trigonal ordered AlAs0.5P0.5 in P3m1, no. 156 by PET-OMAD-S (machine-learned potential) => volume per atom 21.6 Å³ per atom
trigonal GaAl2N3 in P3m1, no. 156, (0001) biaxial strain, ε = -1% by rSCAN => volume per atom 10.5 Å³ per atom
altaite (PbTe), (001) biaxial strain, ε = +0.75% by DFT-PBE => volume per atom 35.7 Å³ per atom [measured: unstrained PbTe (Fm-3m): volume 33.90 Å³/atom (diffraction)]
tetragonal AlB2N2P in I-4m2, no. 119, -2.4% uniaxial strain parallel to [100] by DFT (LDA) => volume per atom 9.0 Å³ per atom
tetragonal LaPdPb2 in P4/mmm, no. 123 by DFT-PBEsol => volume per atom 25.1 Å³ per atom
cubic NaZn3 in Pm-3m, no. 221 by PBE+D3(BJ) => volume per atom 16.8 Å³ per atom
cubic BP, -1.5% uniaxial strain parallel to [110] by DFT-PBEsol => volume per atom 11.4 Å³ per atom [measured: unstrained BP (F-43m): volume 11.77 Å³/atom (diffraction)]
trigonal CaCd2P2 in P-3m1, no. 164, (0001) biaxial strain, ε = +1.2% by PET-OMAD-S (machine-learned potential) => volume per atom 22.0 Å³ per atom [measured: unstrained CaCd2P2 (P-3m1): volume 22.28 Å³/atom (diffraction)]
body-centered cubic Ba, -2.4% uniaxial strain parallel to [111] by DFT-r2SCAN => volume per atom 64.0 Å³ per atom [measured: unstrained Ba (Im-3m): volume 62.50 Å³/atom (5 K, diffraction)]
rhombohedral ordered ZnS0.5Te0.5 in R3m, no. 160, (0001) biaxial strain, ε = +2.25% by PBE+D3(BJ) => volume per atom 24.3 Å³ per atom
sphalerite (ZnS), -0.5% uniaxial strain parallel to [111] by AM05 => volume per atom 19.2 Å³ per atom [measured: unstrained ZnS (F-43m): volume 19.78 Å³/atom (diffraction)]
TiTaC in R3m by DFT-r2SCAN => volume per atom 13.5 Å³ per atom
tetragonal AgMo in P4/nmm, no. 129 by PET-OMat-S (machine-learned potential) => volume per atom 17.2 Å³ per atom
Cs4H3F in Pm-3m by DFT-PBEsol => volume per atom 29.0 Å³ per atom
cubic AuAgCd2 in Fm-3m, no. 225 by PET-OMAD-S (machine-learned potential) => volume per atom 18.1 Å³ per atom [measured: volume 18.35 Å³/atom (diffraction)]
L10 PtZn in P4/mmm, at 2.5 GPa by optB88-vdW => volume per atom 14.6 Å³ per atom [measured: PtZn (P4/mmm) at ambient pressure: volume 14.40 Å³/atom (diffraction)]